Computed values

Crystal & Space group & Case & Theory & Remark & Result & experimental value \\
\hline
ZnTe & F-43m & +0.75% biaxial strain in the (111) plane & LDA & - & volume 27.0 Å³ per atom & unstrained ZnTe (F-43m): volume 28.22 Å³/atom (diffraction) \\
Sc3RuCu2 & P4/mmm & - & GGA-PBEsol & - & elastic constant C33 158.8 GPa; elastic constant C44 53.02 GPa; Drude plasma energy (mean over directions) 5.123 eV; Drude plasma energy (in the basal plane) 4.924 eV; Drude plasma energy (along c) 5.499 eV; resistivity times mean free path, ρλ (mean over directions) 9.857 10⁻¹⁶ Ω m² & - \\
baddeleyite-type TiO2 & P21/c, No. 14 & +1.5% biaxial strain parallel to (001) & MGGAC & - & calculated band gap 2.84 eV & unstrained TiO2 (I41/amd): optical gap 3.2 eV (the edge, not the first allowed direct transition, at room temperature, by optical absorption) \\
YPt3P & I4mm & - & MACE-MPA-0 (machine-learned potential) & - & bulk modulus 170 GPa & - \\
orthorhombic Hg2 Mg1 Se1 Te3 Zn1 & Pmm2, No. 25 & - & r²SCAN & - & volume 31.6 Å³ per atom & - \\
cubic In1 Pd3 & Pm-3m, No. 221 & -0.8% [110] uniaxial strain & GGA-PBEsol & - & calculated band gap 0.00 eV & - \\
Hf2ZrPbO8 & I-4 & - & GGA-PBEsol & - & elastic Debye temperature 345.5 K & - \\
Ca2SrZr2O7 & I4/mmm & - & r²SCAN & without LO-TO splitting & highest zone-center phonon frequency 749 cm⁻¹ & - \\
monoclinic As1 Ga1 In5 P1 Sb4 & Cm, No. 8 & [100] axis strained by +1%, remaining dimensions unchanged & r²SCAN & - & lowest optical phonon at the zone centre (negative if imaginary) 35.01 cm⁻¹ & - \\
tetragonal As2 Ba1 Co1 Ni1 & I-4m2, No. 119 & - & LDA & - & net magnetic moment 0.11 μB per atom & - \\
delafossite AgInO2 & R-3m, No. 166 & -1% [11-20] uniaxial strain & MACE-MPA-0 (machine-learned potential) & - & lowest optical phonon at the zone centre (negative if imaginary) 74.07 cm⁻¹ & - \\
orthorhombic Rh2 Sn1 Ti1 & Fmmm, No. 69 & - & GGA-PBEsol & - & volume 15.3 Å³ per atom & - \\